DFT (PBEsol) gives M'-type LuTaO<sub>4</sub> a modulus of rigidity (Hill average) of 70.90 GPa, an aggregate Young's modulus Y (VRH) of 183.3 GPa, a Poisson's ratio (Voigt–Reuss–Hill average) of 0.293, a longitudinal wave velocity of the polycrystalline aggregate of 4.959 km/s, a speed of sound (shear waves, polycrystal) of 2.683 km/s and an elastic-constant Debye temperature T<sub>D</sub> of 391.6 K. In the lab, In0.75Ga0.25P (P63mc) shows a band gap of 1.6 eV (nanostructure, 10 K, photoluminescence assigned to band-to-band emission). HSE06 hybrid DFT predicts that ordered In<sub>0.75</sub>Ga<sub>0.25</sub>P (100) (I-42m) (11.5 Å film) has a calculated band-gap energy of 1.9 eV. PET-MAD-S 1.6 (machine-learned potential) gives ordered CdSn<sub>0.5</sub>Si<sub>0.5</sub>P<sub>2</sub> (Ama2) an average volume per atom of 23 Å³ per atom. DFT (PBEsol) gives Zr2Zn3 (Cmcm) (remark: without LO-TO splitting) a highest phonon wavenumber at q = 0 (without LO–TO splitting) of 259 cm^-1. DFT (PBEsol) predicts that Y<sub>2</sub>Sb (I4/mmm) has a DOS within ~0.4 eV of E<sub>F</sub> of 1.033 states/eV per atom. B3PW91 predicts that the neutral point defect I<sub>Ge</sub> in CsGeBrI<sub>2</sub> (P1) (30-atom cell) has a maximum local spin moment of 0.193 μ_B. vdW-DF3-opt2 gives ordered BTe<sub>0.25</sub>Se<sub>0.75</sub>S (P1) (remark: doubtful: it includes the strain energy of another functional's geometry) a heat of formation of -0.2 eV/atom. DFT (PBEsol) gives Ti<sub>5</sub>Zn<sub>4</sub>Al (110) (P4/mmm) (7.9 Å film) (remark: doubtful) a net spin moment of 0.2 μ_B/atom. HISS predicts that the point defect Br<sub>N</sub> in MnN (Fm-3m) (1 in 16) (remark: not the ground state) has a total spin moment per cell of 63.62 μ_B and a maximum local spin moment of 3.785 μ_B. DFT (PBEsol) predicts that the neutral point defect Co<sub>Ta</sub> in TaCo<sub>7</sub> (Fm-3m) (32-atom cell) has a DOS within ~0.4 eV of E<sub>F</sub> of 1.184 states/eV per atom, a spin polarization P close to the Fermi level of -46.28 %, a total spin moment per cell of 38.3 μ_B and a maximum local spin moment of 1.775 μ_B. HSE12s predicts that CaY<sub>4</sub>Rh<sub>5</sub> (110) (P4/mmm) (9.6 Å film) has a calculated band-gap energy of 0.0 eV. HSE06 hybrid DFT predicts that the neutral point defect Ge<sub>Se</sub> (site 3 of 5) in SnGe<sub>5</sub>SSe<sub>5</sub> (Pm) (24-atom cell, from the pure elements) (remark: doubtful: it includes the strain energy of another functional's geometry) has a defect formation enthalpy ΔH<sub>f</sub> of 1.8 eV.